Computed values

Crystal	Symmetry	Case	expt.	Theory	Remark	V/N [Å³/atom]
rhombohedral Pb₃SnS₄	R3̄m	at p = 2 GPa	-	HSE	-	25
orthorhombic HfTi₃N₄	Pmm2	-	-	GGA-PBEsol	-	10
orthorhombic SrIn₂S₂Se₂	Cccm	-	-	r²SCAN	-	28
cubic hafnia	Fm3̄m	-	volume 11.15 Å³/atom (diffraction)	r²SCAN	doubtful	11
cubic MgNbZn₂	Fm3̄m	-	-	GGA-PBEsol	-	16
hexagonal KNbTe₂	P6₃/mmc	-	-	r²SCAN	-	28
cubic InB₃N₄	P4̄3m	under biaxial strain of +1% in the (111) plane	-	SCAN	-	8
tetragonal MgSc₂Pd₃	P4/mmm	-	-	r²SCAN	-	17
monoclinic CsKWO₂F₄	Cm	under biaxial strain of +3% in the (001) plane	-	GGA-PBEsol	doubtful: two programs disagree under PBEsol	19
Sr2AlNbO6	I4/m	-	-	GGA-PBEsol	-	12
hexagonal MoRu₃	P6₃/mmc	-	-	r²SCAN	-	14
orthorhombic TaW₂MoAs₄	Pmm2	-	-	optB88-vdW	-	17
monoclinic TiTa₂Nb₂	C2/m	-	-	PET-OMAD-S (machine-learned potential)	-	17
Sn2S3Te	C2/m	-	-	r2SCAN+D3(BJ)	-	26
HfZrS4	P2/m	-	-	rVV10	-	23
tetragonal FeGe₂ (iron digermanide)	I4/mcm	at p = 3 GPa	-	GGA-PBEsol	-	13
rhombohedral Ca₂MgN₆C₆O₆	R3̄	-	-	r²SCAN	-	10
orthorhombic BaSnF₄ (barium tetrafluorostannate)	Amm2	-	-	GGA-PBEsol	-	19
rhombohedral In₃Ga₂B₂P₇	R3m	-	-	HSE	-	20
rhombohedral SnIrF₆	R3̄	-	-	HSE	doubtful: it relaxed to a cell whose proportions differ from the given one's by over 8%	16
trigonal KInO₂	P3̄m1	-	-	PBEsol+D3	-	14
trigonal Ta₄TeSe₇	P3m1	-	-	r2SCAN+D3(BJ)	-	23
zinc blende cadmium selenide	F4̄3m	-	CdSe (P63mc): volume 28.05 Å³/atom (diffraction)	PET-MAD-S 1.6 (machine-learned potential)	-	29
rhombohedral Li₃NbS₃Te	R3m	under biaxial strain of -2% in the (0001) plane	-	GGA-PBEsol	-	28
Ca2Rh2Hg	Immm	-	-	PET-OMAD-S (machine-learned potential)	-	21
tetragonal HfRu₂As₂	I4/mmm	-	-	LDA	-	16
cubic Ag₃VTe₄	P4̄3m	under biaxial strain of -1% in the (110) plane	-	HSE	-	34
trigonal Ga₃Sb₂	P3̄m1	-	-	SCAN	-	25
MgRh2PdB	P4/mmm	-	-	AM05	-	14
tetragonal ZnCdO₂	P4/mmm	-	-	MACE-MPA-0 (machine-learned potential)	-	12
orthorhombic FeAs₂ (iron diarsenide)	Pnnm	at p = 2 GPa	FeAs2 (Pnnm) at ambient pressure: volume 15.24 Å³/atom (diffraction)	TM	-	14
orthorhombic Ti₃Mo	Cmcm	-	-	GGA-PBEsol	-	16